compound	space group	method	remark	result	experiment
LiI (lithium iodide)	No. 225	B3LYP	-	high-frequency dielectric constant 3.64	electronic permittivity = 3.8
stibnite Sb2S3	Pnma	r2SCAN+D3	of the electrons alone, at long wavelengths	refr. index 3.34; refractive index anisotropy (Δn) 0.909	refractive index = 4.49 (stibnite, at 589.3 nm, lower of two directional values), size of the birefringence = 0.22 (stibnite, single crystal, at 656 nm, difference of two measured principal indices)
FeSi-type manganese monosilicide	-	revPBE+D3	-	a-axis length 4.449 Å	a = 4.557 Å (cubic)
CeRhAs	Pnma	rev-vdW-DF2	-	cell volume per atom 19.9 Å^3/atom	volume = 19.92 Å³/atom (diffraction)
1:2 ordered perovskite barium magnesium tantalate	-	r2SCAN	-	total (electronic + ionic) dielectric constant 28.0	static permittivity = 24.6 (hexagonal perovskite)
rock-salt sodium chloride	-	revPBE+D3	-	bulk modulus B 26 GPa	bulk modulus = 24.1 GPa
filled skutterudite PrFe4P12	-	BLYP	-	bulk modulus B 126 GPa	-
IrSi3 (iridium trisilicide)	No. 186	RPBE	-	net magnetization 0.00 μ_B/atom	-